Calculated properties

Q: What does DFT-r2SCAN give for K2CdTiO4 in I-4?
A: The atomic volume is 17 Å3/atom.

Q: What does DFT-HSE06 give for Ru3 Zn1 in P4/mmm, No. 123?
A: The lowest Γ-point phonon frequency excluding acoustic modes (imaginary reported as negative) is 148.1 cm⁻¹.

Task: estimate the DFT-r2SCAN result for BaInGa3 in I-4m2 (+2% biaxial strain in the (001) plane).
Answer: lowest Γ-point phonon frequency excluding acoustic modes (imaginary reported as negative) 51.98 cm⁻¹

Q: What does DFT-PBEsol give for Ca1 Nb1 O6 Sb1 in Cm, No. 8?
A: The static relative permittivity is 14.

Task: estimate the DFT-r2SCAN result for Au8 Mn1 Ti3 in Immm, No. 71.
Answer: N(E) within ~0.4 eV of EF 0.432 states/eV per atom, spin polarization P close to the Fermi level 27.98 %, ω_max(Γ) of the simulation cell 236.3 cm⁻¹, largest atomic spin magnetic moment 4.377 μ_B and ΔE_mix vs. I4/mmm MnAu₂ and I4/mmm TiAu₂ -4.578 meV per atom

Q: What does DFT-r2SCAN give for Ca1 I1 N1 Sr1 in R3m, No. 160?
A: The calculated energy gap is 2.5 eV.

Q: What does PET-OMat-S (machine-learned potential) give for Ba2MgSeO6 in Fm-3m?
A: The longitudinal sound speed in the polycrystalline material is 5.979 km s⁻¹, the polycrystalline transverse sound velocity is 3.409 km s⁻¹ and the Debye temperature (elastic) is 477.6 K.

Q: What does DFT-r2SCAN give for As2 Au2 Ca1 Sr1 in Imm2, No. 44?
A: The mean Ca–neighbor distance (12 nearest neighbors) is 3.287 Å.

Task: estimate the DFT-PBEsol result for Al in Cmcm.
Answer: N(E) within ~0.2 eV of EF 0.392 states/eV per atom and average vF 12.87 10⁵ m/s

Task: estimate the PET-OMAD-S (machine-learned potential) result for Pb4 S2 Se1 Te1 in Cm, No. 8.
Answer: bulk modulus B0 48 GPa

Task: estimate the DFT-r2SCAN result for Mo2Co3Ag in P-6m2.
Answer: atomic volume 14 Å3/atom

Task: estimate the DFT (LDA) result for Hg3 S4 Zn1 in I4̄2m, No. 121.
Answer: atomic volume 23 Å3/atom

Q: What does DFT-HSE06 give for calcium disulphide in Immm, No. 71?
A: The lowest Γ-point phonon frequency excluding acoustic modes (imaginary reported as negative) is 140.8 cm⁻¹.

Q: What does r²SCAN+D3(BJ)-ATM give for As1 Lu1 O6 Sr2 in C2/m, No. 12 (remark: doubtful: it includes the strain energy of another functional's geometry)?
A: The ΔHf is -2.9 eV/atom.

Task: estimate the DFT-r2SCAN result for Al5 As1 P2 Sb2 in R3m, No. 160.
Answer: atomic volume 24 Å3/atom

Experimentally, BaMoO4 (I41/a) has a volume of 16.67 Å³/atom (298 K, diffraction).
Q: What does PET-OMat-S (machine-learned potential) give for scheelite-type barium molybdate(VI) in I4₁/a, No. 88?
A: The atomic volume is 17 Å3/atom.

Task: estimate the HISS+SOC result for Bi1 Li2 O4 Tl1 in I4̄2m, No. 121.
Answer: calculated energy gap 2.3 eV

Task: estimate the SOGGA result for B1 Co2 In2 La1 in P4/mmm, No. 123.
Answer: total magnetic moment per atom 0.2 μB per atom

Task: estimate the DFT-r2SCAN result for Cu1 In1 Sn1 in P4₂/mmc, No. 131.
Answer: atomic volume 21 Å3/atom

Q: What does PET-OMat-S (machine-learned potential) give for Al1 Co1 Rh1 Zr1 in F4̄3m, No. 216 (remark: not the ground state)?
A: The atomic volume is 15 Å3/atom.

Q: What does optB86b-vdW give for Ir1 Nb1 Sn1 in F4̄3m, No. 216 ((001) plane strained biaxially by +0.8%)?
A: The atomic volume is 20 Å3/atom.

Task: estimate the DFT-PBEsol result for As2 B3 Bi1 in P3m1, No. 156 (remark: without LO-TO splitting).
Answer: ω_max(Γ) 689 cm⁻¹

Task: estimate the r²SCAN+rVV10 result for Br2 Ca1 Cl4 Pb2 in Cm, No. 8.
Answer: nearest-neighbor distance averaged over Br atoms 2.911 Å and nearest-neighbor distance averaged over Cl atoms 2.774 Å

Q: What does HSE06+D3 give for α-carbon monoxide (under an applied pressure of 1.5 GPa)?
A: The lowest Γ-point phonon frequency excluding acoustic modes (imaginary reported as negative) is 52.95 cm⁻¹.

Task: estimate the LMBJ result for Hg6 S5 Se1 in C222, No. 21.
Answer: CBM effective mass 0.07 m₀

Task: estimate the optB86b-vdW result for Ge1 Lu4 S4 Si3 in I4̄2m, No. 121.
Answer: calculated energy gap 0.0 eV

Task: estimate the r²SCAN+rVV10 result for Ni1 Ru2 W1 in P4/mmm, No. 123.
Answer: N(E) within ~0.2 eV of EF 0.514 states/eV per atom and average vF 5.096 10⁵ m/s

Task: estimate the DFT-PBEsol result for As1 P7 Sr5 in Cm, No. 8.
Answer: bulk modulus B0 49 GPa

Task: estimate the DFT-r2SCAN result for Al4 C2 S1 Se1 in I4̄, No. 82.
Answer: lowest Γ-point phonon frequency excluding acoustic modes (imaginary reported as negative) 173.8 cm⁻¹, average high-frequency dielectric constant 6.323 and long-wavelength refractive index n∞ averaged over polarisation directions 2.514

Q: What does PET-MAD-S 1.6 (machine-learned potential) give for gallium(III) antimonide in R3̄m, No. 166?
A: The atomic volume is 29 Å3/atom.

Q: What does DFT-PBEsol give for As1 Ga2 In2 P1 Sb2 in Pm, No. 6?
A: The polycrystalline shear modulus in the Voigt-Reuss-Hill approximation is 28.00 GPa, the Hill-averaged Young's modulus is 71.77 GPa, the ω_max(Γ) of the simulation cell is 306.1 cm⁻¹, the ΔE_mix vs. Pm In₂Ga₂AsSb₃ and Pm In₂Ga₂AsP₃ is 31.67 meV per atom, the ν_VRH is 0.281 and the estimated Vickers hardness (empirical correlation) is 4.229 GPa.

Q: What does TM give for Al1 Hf1 Rh4 Zn2 in P4/mmm, No. 123?
A: The ΔHf is -0.8 eV/atom.